First-principles data

- Rh (elemental rhodium) (Fm-3m, #225): DFT-r2SCAN mean linear CTE at room temperature 8.5 ppm/K, mean α_L (300–1000 K) 9.1 ppm/K, coefficient of thermal expansion at room temperature in the full quasiharmonic approximation 8.9 ppm/K, electronic component α_e of the coefficient of thermal expansion 0.2 ppm/K, mode-averaged Grüneisen parameter ⟨γ⟩ at room temperature 2.39, rate of pressure rise with temperature at constant volume at room temperature 7.0 MPa/K [experiment: linear thermal expansion coefficient = 8.2 10⁻⁶/K (298 K, CRC Handbook value), Grüneisen parameter = 2.26 (at normal volume (V/V0 = 1))]
- Ca2Mn3O8 (C2/m): r²SCAN+U mean linear CTE at room temperature 6.6 ppm/K, mean α_L (300–1000 K) 8.3 ppm/K, coefficient of thermal expansion at room temperature in the full quasiharmonic approximation 6.8 ppm/K, mode-averaged Grüneisen parameter ⟨γ⟩ at room temperature 1.05, rate of pressure rise with temperature at constant volume at room temperature 2.7 MPa/K, relative volume increase due to zero-point motion 0.82 % of volume